Calculated properties

[r2SCAN, of the electrons alone, at long wavelengths] Ba3Hf3GeS10 (No. 2): refractive index = 2.708, birefringence = 0.109
[r2SCAN] Rb3Bi2Cl9 (No. 150): density = 3.45 g/cm³, energy above competing phases = 19 meV/atom, cohesive energy = 2.99 eV/atom
[r2SCAN] RuZn (No. 129): formation energy = -0.07 eV per atom
[r2SCAN+rVV10] Ti2CH2 (No. 164): width of the hyperbolic range of photon energy = 0.00 eV, chroma C* = 10, lightness L* = 75, redness a* = 0.00, yellowness b* = 10, least plasma energy over polarisations = 3.83 eV
[anisotropic Eliashberg theory in PBEsol] TaNb2GaB4 (P-6m2): superconducting temperature by anisotropic Eliashberg theory = 0.5 K
[vdW-DF3-opt2] lutetium oxybromide (No. 129): volume = 19.5 Å³ per atom; vs experiment: volume 19.73 Å³/atom (293 K, diffraction)
[HSE06+D3] thallium metavanadate (No. 57): calculated band gap = 4.35 eV
[r2SCAN] SiNCl (No. 59): electronic permittivity = 3.26
[the Bethe-Salpeter equation (on r2SCAN's bands)] β-antimony tetroxide: binding energy of the lowest singlet exciton by the Bethe-Salpeter equation = 0.332 eV, height of the first bright exciton above the lowest singlet = 318 meV, height of the lowest singlet exciton above the lowest triplet = 56.1 meV
[r2SCAN+U+rVV10] MgMnBr4 (No. 166): density-of-states mass of the electrons = 3.57 mₑ, electrons' least distance to the next band, among the states near their edge = 0.85 eV, electron mass in the lightest direction = 1.03 mₑ, electrons' distance to the next band at their edge = 0.99 eV, density-of-states mass of the holes = 3.09 mₑ, holes' least distance to the next band, among the states near their edge = 0.00 eV
[r2SCAN+rVV10] BaLaAgCl6 (No. 143): lowest optical vibration at Γ = 22 cm⁻¹, highest vibration at Γ, with the longitudinal shift = 236 cm⁻¹, mean frequency of the polar vibrations = 46 cm⁻¹
[r2SCAN] WMnP (No. 62): root-mean-square Fermi velocity = 2.95 10⁵ m/s
[PBEsol] PdAs (No. 225): formation energy = -0.13 eV per atom
[r2SCAN] sodium orthovanadate (No. 114): density = 2.87 g/cm³, energy above competing phases = 8 meV/atom, cohesive energy = 4.74 eV/atom; vs experiment: Na3VO4 (cubic): density 2.722 g/cm³
[r2SCAN] YbNiAl4 (No. 63): resistivity at 300 K of a square wire 8 nm wide in r2SCAN = 16.4 μΩ cm
[r2SCAN] RbBaIrH6 (No. 216): electronic permittivity by r2SCAN = 3.31
[r2SCAN+rVV10] K2InGaTe4 (I-42m): magnetic moment = 0.00 μB per atom
[PBEsol] ordered PdCd0.5Zn0.5 (No. 123): phonon-limited resistivity at 300 K = 5.0 μΩ cm
[r2SCAN] KLiHfSe3 (No. 63): volume = 24.5 Å³ per atom
[r2SCAN] BaMn2P2 (No. 139): volume = 21.3 Å³ per atom; vs experiment: volume 21.29 Å³/atom (diffraction)
[r2SCAN, of the electrons alone, at long wavelengths] zircon-type scandium vanadate (No. 141): birefringence = 0.186, refractive index = 2.161
[r2SCAN] lithium zinc phosphide (No. 115): density = 3.54 g/cm³, cohesive energy = 2.70 eV/atom
[r2SCAN] Li3Sc3Ge2As (No. 189) (remark: the magnetic order is undecided): largest atomic moment = 0.14 μB, magnetisation = 0.05 T, size of the spin polarisation at Fermi level = 68 %, lead of parallel spins over the best other order = 3 meV per magnetic atom
[r2SCAN] Co3Cu2Be2Al2 (I4mm): volume = 10.4 Å³ per atom